| crystal | symmetry | system | functional | result | experiment |
|---|---|---|---|---|---|
| Sr₉Ca₁₇PbO₂₇ | R3m | (01-12) surface | r2SCAN | specific surface energy 0.63 J/m2 | - |
| Ca₂PtO₄ | Pbam | (010) surface | r2SCAN | specific surface energy 1.49 J/m2 | - |
| Bi15SbO24 | P1 | (10-1) surface | r2SCAN | specific surface energy 0.21 J/m2 | - |
| CdTi6N4 | Cmcm | - | PBEsol | B0 207 GPa | - |
| Bi₃O₃S | R-3 | - | r2SCAN | modulus of elasticity in shear 25 GPa; Young's modulus 59 GPa | - |
| EuPd₂Si₂ | I4/mmm | - | the Hubbard-I limit (on PBEsol, with multiplets scaled to measurement) | f-ion valence in the Hubbard-I approximation 3; energy cost of promoting an electron from the occupied bands into the f states within Hubbard-I 0.1 eV | - |
| CdGa₂Se₂ | R-3m | - | rev-vdW-DF2 | formation energy per atom -0.34 eV atom⁻¹ | - |
| MnGaGe | P4/nmm | - | r²SCAN+rVV10 | net spin moment 0.00 μB per atom | saturation moment per atom = 0.553 μB (Cu2Sb type) |